When ordered InSb0.625As0.375 (space group Pm, No. 6) is calculated with PBE, the density is 5.381 g/cm^3, the average nearest-neighbor distance is 2.751 Å, the lattice constant a is 7.494 Å, the b is 9.126 Å, the c-axis lattice parameter is 7.905 Å and the lattice angle β of the conventional cell is 90.02 deg. We ran r2SCAN on B2 RuAl and found that its density is 8.019 g/cm^3, its average nearest-neighbor distance is 2.583 Å, its lattice constant a is 2.982 Å and its average nearest-neighbor distance at the 8-coordinate Ru site is 2.583 Å. When it is measured, the density is 7.95 g/cm³ (B2) and a = 2.992 Å (diffraction).